Q: What does HISS+SOC give for a BaAuSbSe3(010) slab (P2_1/m, no. 11) (t_film = 4.1 Å) (remark: doubtful: this k-mesh is coarse for a metal)?
A: The electron affinity χ is 4.25 eV.

Q: What does PBEsol give for Co4NiPd3 (P-6m2)?
A: The calculated density is 10.46 g/cm^3, the average nearest-neighbour interatomic distance is 2.521 Å, the lattice parameter a is 5.206 Å, the cell length c is 4.149 Å, the average distance from Ni to its 12 nearest neighbors is 2.560 Å and the average distance from Pd to its 12 nearest neighbors is 2.590 Å.

Q: What does r2SCAN give for YbBi2O4Cl (P4/mmm, no. 123)?
A: The lattice parameter a is 3.861 Å and the cell length c is 8.898 Å.
In the lab, it shows a = 3.82, c = 8.817 Å (tetragonal P4/mmm, 30 K, time-of-flight neutron powder diffraction).

Task: estimate the HSE06 result for geikielite (MgTiO3) (R-3, no. 148).
Answer: ΔEf -3.10 eV atom⁻¹
In the lab, it shows a formation enthalpy of -1576.2 kJ/mol.

Task: estimate the SCAN+rVV10 result for a BaAuNiSn2(100) slab (P4/nmm, no. 129) (t_film = 9.4 Å) (remark: doubtful).
Answer: density of states N(E) averaged over approximately EF ± 0.2 eV 0.703 states/eV per atom

Q: What does HSE06+D3(BJ) give for Se substituting for S (site 1 of 2) in AsS (P212121) (1 in 16)?
A: The calculated largest gap near EF is 2.457 eV and the calculated energy gap between occupied and unoccupied states is 2.457 eV.
Experiment gives undoped AsS (realgar, P21/c) a band gap of 2.5 eV.

Q: What does PBEsol give for a CaTaIr(101) slab (P4/nmm, no. 129) (t_film = 3.7 Å)?
A: The vacuum work function is 3.72 eV.

Task: estimate the HSE06 result for a Zr2Si(001) slab (I4/mmm, no. 139) (t_film = 7.6 Å).
Answer: vacuum work function 3.16 eV

Q: What does HSE06 give for the (100) surface of TiCuGeSi (P4/nmm) (9.0 Å film)?
A: The vacuum work function is 4.61 eV.

Q: What does SevenNet-l3i5+D3(BJ) (machine-learned potential) give for GaAl3P2Sb2 (Cm, no. 8)?
A: The lowest optical-branch frequency at the BZ center (negative for an imaginary mode) is 63.08 1/cm.

Q: What does r2SCAN give for a PdAgSn4(101) slab (P4/mmm, no. 123) (t_film = 7.6 Å) (remark: doubtful)?
A: The density of states N(E) averaged over approximately EF ± 0.2 eV is 0.366 states/eV per atom.

Task: estimate the PBEsol result for SrMg2H6 (P-31m, no. 162).
Answer: low-frequency dielectric constant 23.0

Q: What does r2SCAN give for a neutral oxygen interstitial in PtPd8 (I4/mmm, no. 139) (Pd-rich environment, 27 atoms per supercell)?
A: The energy of formation is 1.00 eV.

Q: What does PBE0@PBE give for Ga3AlAs4 (P3m1)?
A: The calculated band-gap energy is 2.09 eV.
In experiments on Ga0.75Al0.25As (alloy, F-43m), the band gap is 1.81 eV (film, 300 K, direct, reflectivity).

Task: estimate the BEEF-vdW result for an AlVO4(001) slab (C2/m, no. 12) (t_film = 12.1 Å).
Answer: electron affinity χ 5.22 eV

Task: estimate the rev-vdW-DF2 result for the neutral strontium vacancy (14-fold site) in Sr3Ga8 (P-1, no. 2) (Ga-rich environment, 44 atoms per supercell) (remark: doubtful: it includes the strain energy of another functional's geometry).
Answer: energy of formation 1.27 eV

Q: What does HSE06 give for TiGeN2O (Cc, no. 9)?
A: The calculated band-gap energy is 3.99 eV.

Task: estimate the PET-OMat-S (machine-learned potential) result for Mg3Al2Pb10S15 (P1, no. 1) (two dopants in close proximity).
Answer: binding energy Eb of the defect pair (negative for attraction) 0.114 eV

Task: estimate the PBEsol+DMFT result for a RbMnSe2(100) slab (I-4m2, no. 119) (t_film = 3.9 Å).
Answer: calculated band-gap energy 0.00 eV

Task: estimate the PBEsol result for ScBiFe2O6 (R3, no. 146) (remark: doubtful).
Answer: ΔEf -1.78 eV atom⁻¹

Q: What does PBEsol give for a Zr4CuGa(101) slab (P4/mcc, no. 124) (t_film = 6.1 Å)?
A: The density of states N(E) averaged over approximately EF ± 0.2 eV is 1.290 states/eV per atom.

Q: What does HSE06 give for a RbKCdO2(110) slab (I4mm, no. 107) (t_film = 8.5 Å)?
A: The calculated minimum direct energy gap is 3.062 eV.

Q: What does PBEsol give for an YZrSe3(010) slab (P2_1/m, no. 11) (t_film = 3.8 Å)?
A: The electron affinity χ is 4.28 eV.

Task: estimate the PBEsol result for Fe2Co5Ge (Pbam, no. 55) (remark: doubtful: it relaxed to a cell whose proportions differ from the given one's by over 8%).
Answer: density of states N(E) averaged over approximately EF ± 0.4 eV 0.993 states/eV per atom, spin polarisation near the Fermi level -13.14 % and largest on-site spin moment 2.563 Bohr magnetons

Q: What does r2SCAN give for Ga2Al6N5P3 (Cm, no. 8)?
A: The density of states N(E) averaged over approximately EF ± 0.4 eV is 0.062 states/eV per atom.

Q: What does MS1 give for a zirconium atom occupying a molybdenum lattice site (site 2 of 2) in beta′-MoO3 (P2_1/c, no. 14) (1/8 substitution) (remark: doubtful: it includes the strain energy of another functional's geometry)?
A: The ΔE_sub is -0.96 eV.

Task: estimate the DD-r2SCANH result for a germanium atom occupying a silicon lattice site in BaSiP2O8 (C2/m, no. 12) (1/4 substitution).
Answer: calculated largest gap near EF 9.381 eV and calculated energy gap between occupied and unoccupied states 9.381 eV

Q: What does vdW-DF3-opt1 give for a CaBiO2Cl(010) slab (P2_1/m, no. 11) (t_film = 6.1 Å) (remark: doubtful: it includes the strain energy of another functional's geometry)?
A: The surface energy σ is 0.72 J m⁻².

Task: estimate the SevenNet-l3i5 (machine-learned potential) result for a ZnReF6(11-20) slab (R-3, no. 148) (t_film = 5.2 Å).
Answer: surface energy σ 0.63 J m⁻²

Task: estimate the SOGGA result for beta-MoGe2 (I4/mmm).
Answer: density of states N(E) averaged over approximately EF ± 0.4 eV 0.252 states/eV per atom

Task: estimate the PBEsol result for a neutral magnesium interstitial in Mg6NiO8 (Fm-3m, no. 225) (30-atom supercell, referenced to the pure elements).
Answer: energy of formation -3.76 eV

Task: estimate the PBEsol result for TlCdInBr6 (P312).
Answer: volume per atom 33.7 Å³ per atom